DFT results

Cd₂HgS₃ (space group Imm2), biaxially strained by -2.25% in the (001) plane | Stillinger-Weber (force field) | volume 24.3 Å³/atom
Ca₂SnPbO₆ (space group Fm3̄m) | DFT (PBE) | volume 14.3 Å³/atom
2H-WS₂ | GW (G₀W₀@PBE) | calculated band gap 1.47 eV; vs observed: band gap = 1.4 eV (indirect, bulk)
GeSi₆C₇ (space group I4̄m2), biaxially strained by -3% in the (100) plane | MACE-MPA-0+D3(BJ) (machine-learned potential) | energy relative to the unstrained cell 32.27 meV/atom | mean in-plane stress, positive in tension -17.05 GPa
Cu₂SnS₃ (space group Cm), Cm ordered phase | DFT (PBEsol) | formation energy -0.31 eV/atom; vs observed: Cu2SnS3 (Cc): formation enthalpy = -263.8 kJ/mol (powder, measured enthalpy of 2CuS + SnS reaction)
hexagonal BN, -4.5% equibiaxial strain in (0001), other strain components zero | DFT (LDA) | mean electron effective mass 0.52 m_e
SnGeSiS₆ (space group Cc) | DFT (PBEsol) | calculated band gap 1.70 eV
zincite (ZnO), under uniaxial strain of -1.2% in the [0001] direction | Tersoff (force field) | lowest optical phonon at the zone centre (negative if imaginary) 146.3 cm⁻¹